We ran GGA-PBEsol on MgZnTh2N4 (space group Pmm2) and found that its longitudinal sound speed in the polycrystalline material is 4.650 km/s, its isotropic aggregate V$_{S}$ is 2.501 km/s and its Debye characteristic temperature from elastic data is 334.4 K.
We ran r2SCAN meta-GGA on orthorhombic Mn$_{4}$ZnGa$_{3}$Ge$_{4}$ (space group Amm2) and found that its average bond length from Zn to its 9 closest atoms is 2.725 angstrom.
We ran r2SCAN meta-GGA on BeAg2Br4 (space group I-42m) and found that its directional harmonic mean hole mass ⟨1/m$_{h}$*⟩⁻¹ is 0.991 m_e.
When MgZnGeSe3S (space group P1) is calculated with GGA-PBEsol, the crystallographic density D$_{x}$ is 4.344 g/cm^3, the mean distance to the closest neighbouring atom is 2.347 angstrom, the lattice parameter a is 5.527 angstrom, the unit cell dimension b is 5.595 angstrom, the lattice parameter c is 6.591 angstrom and the average bond length from S to its 3 closest atoms is 2.350 angstrom.
We ran M06-SX on Ti2SnS6 (space group P-3m1) and found that its theoretical minimum direct energy gap is 1.579 eV.
When tetragonal Ba$_{4}$CaSe$_{5}$ (space group I4/mmm) is calculated with GGA-PBEsol (remark: doubtful), the effective mass of electrons is 0.41 m_e.
When rhombohedral KBrF$_{2}$ (space group R-3m) is calculated with DD-RSH-CAM, the theoretical minimum direct energy gap is 7.693 eV.
When monoclinic Fe$_{3}$Ni$_{2}$ (space group C2/m) is calculated with GGA-PBEsol (remark: without LO-TO splitting), the maximum zone-center phonon frequency (no LO-TO splitting) is 303 cm-1.
We ran WC on Cu2Sb-type MnAlGe (space group P4/nmm) (+1% uniaxial strain along [001]) and found that its density of states within about 0.2 eV of the Fermi energy is 0.429 states/eV per atom, its spin polarization ratio near the Fermi energy is 2.37 % and its largest on-site spin moment is 2.108 μ_B. As measured, unstrained MnAlGe (P4/nmm) has an ordered moment of 1.4 μB (powder, for Mn, neutron diffraction).
We ran r2SCAN+rVV10 on trigonal SnGe$_{2}$SeTe$_{2}$ (space group P3m1) and found that its effective mass of electrons is 0.26 m_e.
When HfTi2C2N (space group P3m1) is calculated with HSE06 hybrid DFT, the theoretical band gap is 0.00 eV.
When MgNi2Ga (space group P4/mmm) is calculated with PET-OMat-S (machine-learned potential), the Voigt–Reuss–Hill shear modulus is 44.91 GPa, the E$_{Hill}$ is 120.1 GPa, the elastic constant C$_{11}$ is 193.7 GPa, the elastic constant C$_{12}$ is 57.85 GPa, the elastic constant C$_{13}$ is 117.0 GPa and the elastic constant C$_{33}$ is 135.9 GPa.
When orthorhombic Al$_{3}$B$_{2}$P$_{5}$ (space group Imm2) is calculated with MS1, the E$_{f}$ is -0.47 eV per atom.
We ran EAM (force field) on tetragonal Pd$_{5}$Ni (space group P4/mmm) and found that its elastic constant C$_{44}$ is 72.95 GPa, its Poisson's ratio (Hill) is 0.375, its longitudinal sound speed in the polycrystalline material is 4.636 km/s, its isotropic aggregate V$_{S}$ is 2.073 km/s and its Debye characteristic temperature from elastic data is 287.3 K.
We ran LAK on tetragonal SrAl$_{3}$Si (space group I4mm) and found that its theoretical band gap is 0.00 eV.
We ran PET-MAD-S 1.6+D3(BJ) (machine-learned potential) on rhombohedral SrPdBr$_{6}$ (space group R-3) and found that its elastic constant C$_{44}$ is 12.33 GPa, its Poisson's ratio (Hill) is 0.347, its longitudinal sound speed in the polycrystalline material is 2.982 km/s, its isotropic aggregate V$_{S}$ is 1.442 km/s and its Debye characteristic temperature from elastic data is 155.8 K.
When Hf2ZrTe5Se (space group Cm) is calculated with r2SCAN+D3(BJ)-ATM, the mean atomic volume is 30.4 Å3/atom.
We ran r2SCAN meta-GGA on orthorhombic LiPr$_{2}$S$_{3}$H (space group Immm) and found that its E$_{f}$ is -1.91 eV per atom.
We ran r2SCAN+rVV10 on MgTl2O2 (space group R-3m) and found that its effective mass of electrons is 0.33 m_e.
When monoclinic SnCSi$_{6}$ (space group Cm) is calculated with HISS, the mean atomic volume is 18.5 Å3/atom.
We ran optB86b-vdW on delafossite AgInO$_{2}$ (space group R-3m) (-1.2% uniaxial strain along [1-100]) and found that its mean atomic volume is 14.9 Å3/atom. In experiments on unstrained AgInO2 (R-3m), the volume is 14.63 Å³/atom (diffraction).
When trigonal Hf$_{2}$TaSe$_{4}$Te$_{2}$ (space group P3m1) (-1% uniaxial strain along [1-100]) is calculated with vdW-DF-cx, the density of states within about 0.2 eV of the Fermi energy is 0.380 states/eV per atom.
We ran rev-vdW-DF2 on tetragonal Ti$_{3}$Te$_{2}$ (space group I4/mmm) (remark: doubtful: it includes the strain energy of another functional's geometry) and found that its E$_{f}$ is -0.52 eV per atom.
When BaS2 (space group Immm) is calculated with B3PW91, the theoretical minimum direct energy gap is 2.894 eV.
We ran r2SCAN+SOC on tetragonal HfNi$_{2}$Si$_{2}$ (space group I4/mmm) (on the lattice of TiNi2Si2) and found that its density of states within about 0.2 eV of the Fermi energy is 0.584 states/eV per atom.
When monoclinic CuBiO$_{2}$ (space group C2/m) is calculated with r2SCAN+rVV10, the E$_{f}$ is -0.94 eV per atom.
When monoclinic LaY$_{3}$Sb$_{2}$Se$_{2}$ (space group Pm) (-0.5% biaxial strain in the (100) plane) is calculated with r2SCAN meta-GGA, the density of states within about 0.2 eV of the Fermi energy is 0.398 states/eV per atom, the strain energy per atom is 0.458 meV per atom and the mean in-plane stress (negative in compression) is -0.513 GPa.
We ran PET-MAD-S 1.6+D3(BJ) (machine-learned potential) on orthorhombic Y$_{2}$WN$_{4}$ (space group Fddd) and found that its B$_{0}$ is 146 GPa.
When BaGaNbO5 (space group C2/c) is calculated with DD-RSH-CAM, the theoretical band gap is 5.73 eV.
We ran GGA-PBEsol on monoclinic Y$_{2}$Sc$_{2}$Se$_{3}$S (space group Pm) (-3% biaxial strain in the (001) plane) and found that its density of states within about 0.2 eV of the Fermi energy is 0.273 states/eV per atom, its strain energy per atom is 17.41 meV per atom and its mean in-plane stress (negative in compression) is -4.573 GPa.
We ran GGA-PBEsol on tetragonal Hf$_{2}$NbSb (space group P4/mmm) and found that its E$_{f}$ is -0.37 eV per atom.
We ran GGA-PBEsol on cubic NbRuAs (space group F-43m) (remark: doubtful: the gap is so narrow that the bands may be inverted) and found that its effective mass of electrons is 0.28 m_e.